DFT results

formula, symmetry, functional, result, lab value
Cs2PbMnF6, Fm-3m, r2SCAN+U, "mean linear thermal expansion at 300 K in the full quasi-harmonic approximation by r2SCAN+U 17.6 10⁻⁶/K; share of the positive part of the expansion at 300 K that modes with a negative Grüneisen parameter cancel, by r2SCAN+U 3 %", -
spinel-like LiCoO2, -, r2SCAN+U, "mean linear thermal expansion at 300 K in the full quasi-harmonic approximation by r2SCAN+U 10.2 10⁻⁶/K; share of the positive part of the expansion at 300 K that modes with a negative Grüneisen parameter cancel, by r2SCAN+U 0.0 %", "LiCoO2 (R-3m): linear thermal expansion coefficient = 13 10⁻⁶/K (polycrystal, 95% dense, 323 to 673 K, dilatometry)"
MnU2O6, P42/mnm, "r2SCAN+U, fully quasi-harmonic", mean linear thermal expansion at 300 K in the full quasi-harmonic approximation by r2SCAN+U 5.2 10⁻⁶/K, -
Rb2NiMnCl6, P4/mmm, "r2SCAN+U+rVV10, fully quasi-harmonic", mean linear thermal expansion at 300 K in the full quasi-harmonic approximation by r2SCAN+U 26.3 10⁻⁶/K, -
Li2MnCl4, Fd-3m, "r2SCAN+U, fully quasi-harmonic", mean linear thermal expansion at 300 K in the full quasi-harmonic approximation by r2SCAN+U 38.1 10⁻⁶/K, -